crystal & symmetry & case & theory & theoretical band gap [eV] & experimental value \\
\hline
Ga2Ca5As6 & Pbam & - & hybrid DFT (HSE06) & 0.71 & - \\
SnCd2Se4 & I-4 & - & DD-RSH-CAM with spin-orbit coupling & 1.88 & - \\
Ag2HgSiTe4 & I-4 & - & hybrid DFT (HSE06) & 1.17 & - \\
Sr2ZnGe2O7 & P-421m & - & hybrid DFT (HSE06) & 5.01 & band gap 4.31 eV (powder, 295 K, diffuse reflectance) \\
AgCuZnSnSe4 & I-4 & - & HSE06+D3 & 0.94 & AgCuZnSnSe4 (alloy, I-4): band gap 1.12 eV (film) \\
Li2SrSiO4 & P3121 & - & hybrid DFT (HSE06) & 6.52 & - \\
GaZnAsTe & R3m & - & HSE06+D3 & 0.90 & - \\
schafarzikite-type ZnSb2O4 & - & - & an optimally tuned hybrid with spin-orbit coupling & 4.18 & - \\
Rh4GeAs3 & Pm & - & DFT (r2SCAN) & 0.00 & - \\
SrZnB2O5 & C2/c & - & r²SCANh & 5.72 & - \\
TaGaO4 & I41md & no spin & DFT (r2SCAN) & 2.94 & TaGaO4 (P2/c): band gap 4.61 eV (powder, diffuse reflectance) \\
wurtzite CdO & - & - & DFT (r2SCAN) & 0.16 & CdO (Fm-3m): optical gap 2.5 eV (direct) \\
Sr3Al2O6 & C2/c & - & hybrid DFT (HSE06) & 5.07 & Sr3Al2O6 (Pa-3): band gap 6.3 eV \\
α-PtNa2O3 & - & - & hybrid DFT (HSE06) & 3.21 & - \\
Zn2SiTe4 & I-42m & - & hybrid DFT (HSE06) & 2.16 & - \\
V2Ni2PbO8 & I41cd & - & r²SCANh & 3.77 & - \\
ZrGa2O5 & Pnma & - & DD-r²SCANH with spin-orbit coupling & 5.34 & - \\
Bi2Ba2KO7 & I4mm & - & r²SCAN+rVV10 & 0.00 & - \\
VAlO4 & Cmcm & - & hybrid DFT (HSE06) & 4.75 & - \\
Sr2Cu6P5 & I4/mmm & - & DFT (r2SCAN) & 0.00 & - \\
TaScGe & P4/nmm & - & r²SCAN+rVV10 & 0.00 & - \\
PbFCl-type ZrOS & - & - & hybrid DFT (HSE06) & 1.63 & - \\
BaBi2O4 & C2/m & - & G0W0 with spin-orbit coupling & 4.02 & - \\
defect chalcopyrite In2CdSe4 & I-4 & - & HSE06 with spin-orbit coupling & 1.71 & band gap 1.3 eV (β, indirect, absorption edge) \\
Hf2AsO2 & I4/mmm & - & DFT (r2SCAN) & 0.00 & - \\
Mg2SnGeP4 & I-4 & - & hybrid DFT (HSE06) & 2.24 & - \\
TiMoP3O12 & Cc & - & hybrid DFT (HSE06) & 1.79 & - \\
NaInTiP2O12S & Cc & - & hybrid DFT (HSE06) & 4.11 & - \\
Ge2Se3 & R-3m & - & rev-vdW-DF2 & 0.00 & Ge2Se3 (amorphous): optical gap 1.8 eV \\
LaPbCsF6 & Imm2 & - & DFT (r2SCAN) & 5.71 & - \\
Ti2Hf & P6/mmm & - & DFT (PBEsol) & 0.00 & - \\
Al2Te3 & Cc & - & hybrid DFT (HSE06) & 2.09 & Al2Te3 (phase not stated): band gap 2.5 eV \\